RbAuBr3 (rubidium gold bromide) (C2/m) / r2SCAN+rVV10 / cell volume per atom 32 Å3/atom [expt.: volume 33.93 Å³/atom (diffraction)]
HgZr2I4 (C2/m) / r2SCAN+rVV10 / cell volume per atom 35 Å3/atom
Ta3WTe2S6 (Imm2) / r2SCAN+rVV10 / cell volume per atom 21 Å3/atom
PtS2Cl6 (P-1) / r2SCAN+rVV10 / cell volume per atom 25 Å3/atom
IrPd2Al4 (Cmmm) / DFT (r2SCAN) / cell volume per atom 15 Å3/atom
PbY2Si2S8 (Cc) / DFT (r2SCAN) / cell volume per atom 23 Å3/atom
C13H11Br2NO (P-1) / r2SCAN+rVV10 / cell volume per atom 11 Å3/atom
SrCaMg2Bi4 (I4mm) / r2SCAN+rVV10 / cell volume per atom 30 Å3/atom
Er-Ni-Pb compound Er2Ni2Pb (Cmmm) / DFT (r2SCAN) / cell volume per atom 20 Å3/atom
Ca-Y-Cu compound CaY2Cu3 (P4/mmm) / DFT (r2SCAN) / cell volume per atom 21 Å3/atom
BaPb2TeO6 (P21/c) / DFT (r2SCAN) / cell volume per atom 17 Å3/atom
β-RbCuC2 / DFT (r2SCAN) / cell volume per atom 25 Å3/atom [expt.: volume 24.47 Å³/atom (diffraction)]
C3H14N2O11S2U (P2/c) / r2SCAN+rVV10 / cell volume per atom 9 Å3/atom [expt.: volume 9.48 Å³/atom (150 K, diffraction)]
CuMnPdO4 (copper manganese palladium oxide) (Imma) / r2SCAN+U / cell volume per atom 11 Å3/atom
Tl3BiPu3Se8 (thallium bismuth plutonium selenide) (R-3m) / r2SCAN+rVV10 / cell volume per atom 31 Å3/atom
CrHfSe4 (chromium hafnium selenide) (P2/m) / r2SCAN+rVV10 / cell volume per atom 23 Å3/atom
C14H10HgN6S2 (C2/c) / r2SCAN+rVV10 / cell volume per atom 12 Å3/atom
Ba-Rh-Pd compound Ba8RhPd3 (C222) / DFT (r2SCAN) / cell volume per atom 45 Å3/atom
AgPbCdO4 (silver lead cadmium oxide) (Imma) / DFT (r2SCAN) / cell volume per atom 15 Å3/atom
TlPb2MnCl8 (thallium lead manganese chloride) (P2/m) / r2SCAN+U+rVV10 / cell volume per atom 29 Å3/atom
FeSeS (P213) / DFT (r2SCAN) / cell volume per atom 15 Å3/atom
NH4Fe(SO4)2·2H2O (P1) / r2SCAN+U+rVV10 / cell volume per atom 9 Å3/atom
Hf4SnGe (P4/mcc) / DFT (r2SCAN) / cell volume per atom 21 Å3/atom
Hf2ZrPt9 (P4/mmm) / DFT (r2SCAN) / cell volume per atom 16 Å3/atom